First-principles data

Experimentally, BAs (zinc blende, F-43m) at ambient pressure has a smallest direct gap of 4.12 eV (300 K, spectroscopic ellipsometry). We ran HSE06@PBE on c-BAs (under 6 GPa) and found that its computed minimum direct band gap is 4.151 eV.
Experiment gives BP (F-43m) a smallest direct gap of 4.25 eV (film, photo- and electroreflectance). We ran HSE on wurtzite BP and found that its computed minimum direct band gap is 3.635 eV.
When SiC (F-43m) is measured, the smallest direct gap is 6.0 eV (cubic, 300 K). When 3C-SiC (F-43m) is calculated with GW (G0W0 from PBEsol), the computed minimum direct band gap is 5.604 eV.
In experiments on unstrained BaSe (NaCl structure, Fm-3m), the smallest direct gap is 3.66 eV (2 K, at X). When rock-salt BaSe (Fm-3m) (+2% biaxial strain in the (001) plane) is calculated with GGA-PBEsol, the computed minimum direct band gap is 2.046 eV.
When tetragonal Ti2Pt2GeSi (No. 115) ([001]–[110] shear strain: +2.25%) is calculated with GW (G0W0 from PBEsol), the computed minimum direct band gap is 1.195 eV.
We ran GW (G0W0 from PBE) on antifluorite Na2Te (under uniaxial strain of -3% in the [001] direction, other dimensions fixed) and found that its computed minimum direct band gap is 3.539 eV.
When antiperovskite Ca3NBi (No. 221) is calculated with HSE06@PBE, the computed minimum direct band gap is 1.250 eV.
When LaYO3 (P3m1) (at 3 GPa) is calculated with GW (G0W0 from PBE), the computed minimum direct band gap is 6.275 eV.